- alpha-strontium metatantalate: HSE06+D3 volume 12.8 Å^3/atom; vs expt.: volume 13.12 Å³/atom (diffraction)
- γ-silicon nitride: GGA-PBE volume 8.4 Å^3/atom; vs expt.: Si3N4 (P63/m): volume 10.40 Å³/atom (295 K, diffraction)